Calculated properties

When EuBrCl2 (Pm) is calculated with HSE06, the theoretical band gap is 1.0 eV. We ran r2SCAN on BaSr2CaPd (P4/mmm) and found that its theoretical band gap is 0.0 eV. When BS (P-3m1) is calculated with HSE06, the theoretical band gap is 3.0 eV. Experimentally, BS (rhombohedral layered r-BS, R-3m) has a band gap of 3.1 eV (powder, 300 K, UV-visible absorption spectroscopy). We ran HSE06 on Sr3IrO6 (P1) and found that its theoretical band gap is 1.9 eV. When IrO2 (P42/mnm) is calculated with HSE06, the theoretical band gap is 0.0 eV. Experiment gives it a band gap of 0 eV (rutile, metallic, no gap). We ran HSE06 on MgAs2Se4 (R-3m) and found that its theoretical band gap is 1.1 eV. When SrAg3Pd4O12 (Im-3) is calculated with HSE06, the theoretical band gap is 0.0 eV. When SrSn2Br6·5H2O (C2/c) is calculated with HSE06, the theoretical band gap is 4.0 eV. We ran GW (G0W0 from r2SCAN) on YScO2(O2) (Cm) and found that its theoretical band gap is 6.2 eV. We ran HSE06 on K2Ti2O3Se2 (C2/m) and found that its theoretical band gap is 2.4 eV. When Pt2SnGe2 (C2/m) is calculated with r2SCAN, the theoretical band gap is 0.0 eV. We ran HSE06 on PbCuP2O7 (P2_1/c) and found that its theoretical band gap is 3.9 eV. We ran HSE06 on La3Sb2As (Immm) and found that its theoretical band gap is 0.0 eV. When Cs2TlTcCl6 (Fm-3m) is calculated with HSE06, the theoretical band gap is 2.0 eV. When YBiS3 (P2_1/m) is calculated with r2SCAN+rVV10, the theoretical band gap is 1.8 eV. We ran r2SCAN+U on Ba2CeNbO6 (C2/m) and found that its theoretical band gap is 0.5 eV.